Simulation summary

We ran r2SCAN+rVV10 on Co(V) in V₂AlF₉ in P3̄m1 (1-in-6 replacement) (remark: doubtful: the moment doesn't fit the electron count, so bands are partly filled on this k-mesh) and found that its theoretical widest gap near the Fermi level is 0.677 eV and its theoretical gap between filled and empty levels is 0.000 eV.

When CuInSiSe4 in I-4 is calculated with LDA, the theoretical widest gap near the Fermi level is 0.951 eV and the theoretical gap between filled and empty levels is 0.951 eV.

We ran M11-L on Hf(Sc) (site 2 of 3) in Y₂Sc₃AlN₆ in C2 (1-in-9 replacement) and found that its theoretical widest gap near the Fermi level is 1.022 eV and its theoretical gap between filled and empty levels is 0.000 eV.

We ran HSE06 on Na₂CdPbO₄ in P2/m and found that its theoretical widest gap near the Fermi level is 1.972 eV and its theoretical gap between filled and empty levels is 1.972 eV.

We ran SCAN0 on CaMg₆VO₈ in P4/mmm (remark: doubtful) and found that its theoretical widest gap near the Fermi level is 3.715 eV.

When Na2GeSe3 (P21/c) is measured, the band gap is 2.6 eV (absorption edge in optical transmission). When Na₂GeSe₃ in P2₁/c is calculated with LDA, the theoretical widest gap near the Fermi level is 1.552 eV and the theoretical gap between filled and empty levels is 1.552 eV.

When Pb₄SSeTe₂ in Pm is calculated with HSE06, the theoretical widest gap near the Fermi level is 0.677 eV and the theoretical gap between filled and empty levels is 0.677 eV.

We ran HSE06 on Cd(W) (6-fold site) in triclinic La₂W₂O₉ (1-in-4 replacement) and found that its theoretical widest gap near the Fermi level is 1.954 eV, its theoretical gap between filled and empty levels is 1.954 eV, its net spin moment of the cell is 4 μB and its largest spin moment on one atom is 0.890 μB.

When N substituting for O (3-fold site) in BaHfV2O8 in P-3m1 (12.5% N) is calculated with HSE06, the theoretical widest gap near the Fermi level is 1.769 eV, the theoretical gap between filled and empty levels is 1.241 eV, the net spin moment of the cell is 1 μB and the largest spin moment on one atom is 0.561 μB.

We ran SCAN0 on a neutral Ga-on-P antisite (next to 4 Al) in Ga2Al3P3Sb2 in Imm2 (30-atom cell) (remark: doubtful: the moment doesn't fit the electron count, so bands are partly filled on this k-mesh) and found that its theoretical widest gap near the Fermi level is 0.446 eV, its theoretical gap between filled and empty levels is 0.000 eV, its net spin moment of the cell is 1 μB and its largest spin moment on one atom is 0.153 μB.

We ran HSE06 on a sheet of In2Ga2Se3Te and found that its theoretical widest gap near the Fermi level is 2.172 eV and its theoretical gap between filled and empty levels is 2.172 eV.

When Pᵢ (q = 0) in Na₃Ba₃PBi₂ in P31m (supercell of 27 atoms) is calculated with r2SCAN+D3(BJ), the theoretical widest gap near the Fermi level is 0.516 eV and the theoretical gap between filled and empty levels is 0.069 eV.

When V(Se) (q = 0) in a sheet of PtPd₂Te₃Se₃ (supercell of 36 atoms) is calculated with PBEsol, the theoretical widest gap near the Fermi level is 0.282 eV and the theoretical gap between filled and empty levels is 0.282 eV.

In the lab, TiS2 (1T, P-3m1) shows a band gap of 0.17 eV. We ran HSE06 on TiS₂ in I4₁/amd and found that its theoretical widest gap near the Fermi level is 0.235 eV and its theoretical gap between filled and empty levels is 0.235 eV.

We ran r2SCAN+rVV10 on Cl(O) (site 1 of 3) in V₃O₇ in Pmmn (1-in-28 replacement) and found that its theoretical widest gap near the Fermi level is 1.073 eV and its theoretical gap between filled and empty levels is 0.192 eV.

When V(Te) (q = 0) (site 6 of 6) in MgCd₄HgTe₆ in Cm (supercell of 36 atoms) is calculated with HSE06, the theoretical widest gap near the Fermi level is 1.801 eV and the theoretical gap between filled and empty levels is 1.801 eV.

We ran r2SCAN on V(Se) (q = 0) (site 2 of 4) in Na₂B₂Se₇ in P1̄ (supercell of 44 atoms) and found that its theoretical widest gap near the Fermi level is 1.669 eV and its theoretical gap between filled and empty levels is 1.669 eV.

When a neutral Sr vacancy (site 2 of 2) in Sr2LaInTe4 in P2/m (32-atom cell) is calculated with r2SCAN, the theoretical widest gap near the Fermi level is 0.632 eV and the theoretical gap between filled and empty levels is 0.000 eV.

When Ga₃P₂As in P3m1 is calculated with PBE0, the theoretical widest gap near the Fermi level is 2.419 eV and the theoretical gap between filled and empty levels is 2.419 eV.

When Ge substituting for Sn in SnGa4O7 in Pmn21 (1 in 4) is calculated with HISS, the theoretical widest gap near the Fermi level is 4.566 eV and the theoretical gap between filled and empty levels is 4.566 eV.

We ran GW (G0W0@r2SCAN) on Cd substituting for Zn (next to 4 Te) in HgZnSeTe in P-4m2 (1 in 8) and found that its theoretical widest gap near the Fermi level is 0.512 eV and its theoretical gap between filled and empty levels is 0.512 eV.

We ran HSE06 on Al(Hg) (site 3 of 3) in MgCd₄Hg₃S₈ in P3m1 (1-in-9 replacement) and found that its theoretical widest gap near the Fermi level is 1.080 eV and its theoretical gap between filled and empty levels is 0.000 eV.

Experimentally, RbAg2FeV2O8 (P-3) has an ordered moment of 3.3 μB (for Fe, 1.5 K, neutron powder diffraction). When RbAg₂FeV₂O₈ in P3̄ is calculated with DD-RSH-CAM (remark: not the ground state), the theoretical widest gap near the Fermi level is 4.829 eV, the theoretical gap between filled and empty levels is 4.829 eV and the largest spin moment on one atom is 4.414 μB.

When KMnCl3 in I4/mcm is calculated with r2SCAN+rVV10, the theoretical widest gap near the Fermi level is 3.614 eV and the theoretical gap between filled and empty levels is 3.614 eV.